Computed values

When Al2 Ca3 O6 [I4/mmm] (pressurized to 6 GPa) is calculated with DFT-HSE06, the calculated band gap is 4.40 eV.
We ran HISS on Cu2 Ni1 O2 [R-3m] (remark: doubtful: it relaxed to a cell whose proportions differ from the given one's by over 8%) and found that its calculated band gap is 0.00 eV.
We ran vdW-DF-C09 on Al2 Bi3 In2 P1 [R3m] and found that its calculated band gap is 0.00 eV.
We ran evGW@r2SCAN on Na2 Pd1 Se2 [Cmc2₁] and found that its calculated band gap is 2.06 eV.
When AgGa2BiSe2 [I-4m2] is calculated with DFT-HSE06, the calculated band gap is 0.00 eV.
We ran DFT-r2SCAN on ordered Al₀.₂₅Ga₀.₇₅Sb₀.₇₅P₀.₂₅ [R3m] and found that its calculated band gap is 0.36 eV.
When Hg1 S4 Sn3 [Cmmm] is calculated with DFT-HSE06, the calculated band gap is 0.00 eV.
We ran DFT-HSE06 on Bi2 Cs1 In5 [P3m1] (at the lattice parameters of CsNa₅Bi₂) and found that its calculated band gap is 0.00 eV.
We ran PBEsol+SOC on FeSi-type PtAl ((111) biaxial strain, ε = +0.8%) and found that its calculated band gap is 0.00 eV. Measurements on unstrained PtAl (P213) find a band gap of 0 eV (a metal, no gap).
We ran HSE06+D3 on Bi1 Br2 Sb1 Te2 [Pm] (at the lattice parameters of BiSbTe₂I₂) and found that its calculated band gap is 1.64 eV.
When Pb2 Se2 Sn1 Te1 [P-3m1] (under biaxial strain of +4.5% in the (10-10) plane, other dimensions fixed) is calculated with DFT-PBEsol (remark: doubtful: the gap is so narrow that the bands may be crossed or inverted), the calculated band gap is 0.04 eV.
We ran DFT-HSE06 on Ba2 Cu1 Ge6 Ni1 [Amm2] (pressurized to 2 GPa) and found that its calculated band gap is 0.00 eV.
When Al1 Co2 Ni1 [P4/mmm] (-3% strain along the [110] axis, no transverse cell relaxation) is calculated with HSE03, the calculated band gap is 0.00 eV.
When In1 Li1 Sc2 [Cmcm] is calculated with WC, the calculated band gap is 0.00 eV.
We ran DFT-PBEsol on Pb7 Se8 Sn1 [P4/mmm] and found that its calculated band gap is 0.00 eV.
When Mo1 Pt3 Zn2 [P4/mmm] is calculated with DFT-HSE06, the calculated band gap is 0.00 eV.
When Au2 Pd1 [C2/m] is calculated with vdW-DF3-opt1, the calculated band gap is 0.00 eV.
We ran DFT (LDA) on AgZn2GaTe4 [I-42m] and found that its calculated band gap is 0.54 eV.
When Ca1 Cu2 Hf1 [P4/mmm] is calculated with AM05, the calculated band gap is 0.00 eV.
We ran DFT-HSE06 on Nb2FeNiSn2 [I-42d] and found that its calculated band gap is 0.65 eV.
We ran TASK on ordered Mg₀.₂Hg₀.₄Zn₀.₄Se [I-4m2] and found that its calculated band gap is 1.55 eV.
When Cd1 Na1 Te2 Tl1 [C2/m] is calculated with rev-vdW-DF2, the calculated band gap is 1.04 eV.
We ran LDA+U on F2 Li1 Mn3 S4 [P-3m1] (uniaxial [11-20] strain of +2%) and found that its calculated band gap is 0.00 eV.
We ran HSE06+D3(BJ) on Cr1 Si1 Te3 [R-3] (uniaxial [1-100] strain of +0.8%) and found that its calculated band gap is 0.87 eV. In the lab, unstrained Cr1 Si1 Te3 (layered rhombohedral R-3) shows a band gap of 0.4 eV (single crystal, 300 K, UV-visible absorption).
We ran HISS on Fe1 Ir2 Rh1 [I-4m2] and found that its calculated band gap is 0.00 eV.
When Al3 Ir2 Y1 [P6/mmm] is calculated with HSEsol, the calculated band gap is 0.00 eV.
When ordered Mg₀.₂Cd₀.₄Zn₀.₄S [Imm2] ((001) biaxial strain, ε = +1%) is calculated with DFT-r2SCAN, the calculated band gap is 2.19 eV.
When BeOsSi [I4mm] is calculated with DFT-PBEsol, the calculated band gap is 0.49 eV.
We ran DFT-HSE06 on Cd3ZnSe3Te [Pm] and found that its calculated band gap is 1.56 eV.
When ZnAlNO [Pca21] is calculated with DFT-HSE06, the calculated band gap is 3.68 eV.
We ran DFT-PBEsol on F6 Li1 Tl1 Zr1 [P312] ((0001) biaxial strain, ε = +3%) and found that its calculated band gap is 5.50 eV.
When B1 In3 P4 [R3m] (at the lattice parameters of Ga₃BP₄) is calculated with DFT-HSE06 (remark: doubtful), the calculated band gap is 0.40 eV.